Relaxed structures from a DFT study of interstitial O in MoSi2 (P6222)

They can include metastable forms and reference structures, such as a clean host or a free molecule. Learned potentials proposed many of the starting structures, and made any amorphous part.

A periodic cell (Mo24OSi48, charge -1, atomic moments summing to 0.8 μB), relaxed in r2SCAN with forces of up to 0.29 eV/Å left:
73
Lattice="0 -7.9397 -6.5772 0 -7.9397 6.5772 -9.1679 0 -6.5772" pbc="T T T"
Si -8.071 -8.597 -10.964
Mo -8.044 -9.916 -8.766
Si -5.71 -8.597 -8.755
Si -8.06 -7.294 -8.765
Mo -5.741 -5.946 -8.759
Si -8.01 -4.626 -8.758
Mo -4.584 -11.892 -6.565
Si -6.87 -10.603 -6.575
Si -4.598 -9.231 -6.571
Mo -6.877 -7.934 -6.578
Mo -2.305 -7.926 -6.555
Si -4.594 -6.646 -6.569
Si -6.886 -5.256 -6.575
Mo -4.601 -3.958 -6.569
Si -6.849 -13.196 -6.549
Si -6.855 -2.675 -6.532
Mo -8.026 -13.875 -4.357
Si -5.747 -12.555 -4.369
Si -8.007 -11.26 -4.371
Si -3.441 -11.241 -4.384
Mo -5.749 -9.909 -4.38
Mo -1.165 -9.925 -4.367
Si -8.044 -8.638 -4.443
Si -3.475 -8.583 -4.371
Si -5.721 -7.28 -4.373
Mo -8.03 -5.94 -4.409
Mo -3.435 -5.945 -4.39
Si -5.742 -4.608 -4.369
Si -1.188 -4.606 -4.368
Si -8.011 -3.32 -4.361
Si -3.438 -3.31 -4.366
Si -5.666 -15.246 -4.332
Si -1.151 -7.313 -4.336
Mo -5.689 -2.022 -4.325
Si -8.095 -7.326 -2.392
Mo -1.254 -13.84 -2.271
Si -3.467 -15.217 -2.196
Si -3.453 -12.539 -2.222
Si -1.198 -11.252 -2.198
Si -5.768 -11.242 -2.182
Mo -8.031 -9.93 -2.187
Mo -3.459 -9.909 -2.192
Si -1.139 -8.595 -2.174
Si -3.485 -7.284 -2.18
Mo -1.159 -5.952 -2.186
Mo -5.726 -5.928 -2.218
Si -8.016 -4.64 -2.163
Si -3.421 -4.614 -2.182
Si -5.772 -3.327 -2.172
Si -1.174 -3.305 -2.181
Mo -3.424 -1.972 -2.161
Si -5.766 -8.554 -2.143
O -8.27 -7.125 -0.736
Si -2.386 -13.15 -0.05
Mo -0.017 -11.881 0.026
Si -2.289 -10.592 0.003
Si -4.567 -9.266 0.013
Si -0.026 -9.231 -0.011
Mo -2.286 -7.94 0.007
Si -4.584 -6.655 0.016
Si -0.004 -6.642 0.003
Si -2.313 -5.267 -0.002
Mo -0.012 -3.974 0.016
Si -2.296 -2.671 0.012
Si -0.032 -1.39 0.026
Si -0.283 -14.344 0.169
Mo -6.725 -8.066 0.186
Mo -1.154 -9.913 2.194
Si -3.439 -8.594 2.209
Si -1.145 -7.288 2.204
Mo -3.47 -5.939 2.174
Si -1.198 -4.603 2.181
Si -1.121 -8.57 4.416
